Calculated properties

At the SevenNet-0 (machine-learned potential) level, GaBa2K2BO6 [Cm, no. 8] shows an average volume per atom of 17.8 Å^3/atom.

According to HSE06, Ti3ZrHf2N6 [C2/m, no. 12] has an average volume per atom of 10.5 Å^3/atom.

In experiments on unstrained InYO3 (P63cm), the volume is 13.86 Å³/atom (diffraction). According to PET-OMat-S+D3(BJ) (machine-learned potential), orthorhombic InYO3 ((010) biaxial strain, ε = -1.6%) has an average volume per atom of 13.0 Å^3/atom.

At the r2SCAN+D3(BJ)-ATM level, Al2Se5 [I4/m, no. 87] ((001) biaxial strain, ε = -0.5%) shows an average volume per atom of 24.2 Å^3/atom.